PBEsol gives MnNi3Al4 in P4/mmm a formation energy from the elements of -0.57 eV per atom.
PBE predicts that Mg2Zn2SSe2Te in P-421m (2/2 superlattice) has an average electron effective mass of 0.15 m0.
HSEsol gives a two-dimensional (2D) nanosheet of SnBiSbTe4 (bilayer, one layer rotated by 180°, Te directly above Te) (remark: doubtful) an ionisation energy of 5.47 eV.
HSE06 predicts that a two-dimensional (2D) nanosheet of LuTlPI (180°-twisted bilayer, Tl-on-I stacking) (remark: doubtful: the run may have ended in a false, metastable or unconverged electronic or spin state) has an ionisation energy of 5.73 eV.
PBE gives Li2MgAg in Pmma (2/2 superlattice) a density ρ of 3.367 g/cm3, a mean nearest-neighbor separation of 2.804 Å, an a of 4.348 Å, a b-axis length of 3.949 Å, a cell parameter along the c axis of 8.391 Å and an average bond length from Mg to its 8 closest atoms of 2.929 Å.
PBEsol gives Pb2HfZrO6 in P4mm (2 + 2 superlattice) a computed band-gap energy of 2.13 eV.
r2SCAN+D3(BJ) gives a two-dimensional (2D) nanosheet of Bi2Se2Te (2L, parallel orientation, Se eclipsing Se) an ionisation energy of 5.98 eV.
LDA (VWN) predicts that a two-dimensional (2D) nanosheet of CdCl2 (bilayer, one layer rotated by 180°, Cl directly above Cl) has a computed band-gap energy of 3.51 eV.
PBEsol gives Al2PBr in Pmn21 a directional harmonic mean hole mass ⟨1/mh*⟩⁻¹ of 1.279 m0.
r2SCAN predicts that HfTiTa2Nb2C6 in P3m1 (1 + 1 superlattice) has a formation energy from the elements of -0.87 eV per atom.
r2SCAN gives H2CaCdO2Cl2 in P3m1 (3/3 superlattice) (remark: doubtful) a directional harmonic mean hole mass ⟨1/mh*⟩⁻¹ of 2.770 m0.
HSE06@PBE gives MoWS2Se2 in P-6m2 (1/1 superlattice) a computed band-gap energy of 1.16 eV. In the lab, MoWS2Se2 (alloy, P63/mmc) shows an optical gap of 1.74 eV (nanostructure, UV-Vis absorbance).
PBEsol gives CoNi2Cu in P3m1 a density of electronic states g(E) within roughly 0.4 eV on either side of the Fermi level of 1.179 states/eV per atom, a spin polarization around the Fermi energy of -61.58 % and a maximum site-projected spin moment of 1.642 Bohr magnetons.
MACE-MPA-0 (machine-learned potential) predicts that ScGaAl2O6 in Cm (1 + 1 superlattice) has a compression modulus of 163 GPa.
PBEsol predicts that TaNbTiCN2 in P1 (2/2 superlattice) has a density of electronic states g(E) within roughly 0.4 eV on either side of the Fermi level of 0.421 states/eV per atom.
RPBE gives NiWNb2Mo4 in P4/mmm (1/1 superlattice) (remark: doubtful: it includes the strain energy of another functional's geometry) a formation energy from the elements of 0.07 eV per atom.
LDA predicts that a two-dimensional (2D) nanosheet of MoSeTe (remark: doubtful: it includes the strain energy of another functional's geometry) has a formation energy from the elements of -0.40 eV per atom.
r2SCAN+D3(BJ) predicts that a two-dimensional (2D) nanosheet of PbI2 (bilayer, one layer rotated by 180°, I directly above I) has an ionisation energy of 6.47 eV.
PBE gives Zn3SSeTe in Cm (remark: doubtful) a directional harmonic mean hole mass ⟨1/mh*⟩⁻¹ of 0.231 m0.
LDA gives ZrSnSe4 in C2/m a volume of 24.2 Å³ per atom.
PBEsol gives Cd2Sn2SSe2Te in Pmm2 (2/2 superlattice) a volume of 24.9 Å³ per atom.
PBEsol predicts that PbGePAs in Cm has a formation energy from the elements of 0.10 eV per atom.
r2SCAN predicts that NaLiTe2 in P3m1 has a computed band-gap energy of 0.33 eV.
PBE gives AlAg in P4/nmm a computed band-gap energy of 0.00 eV.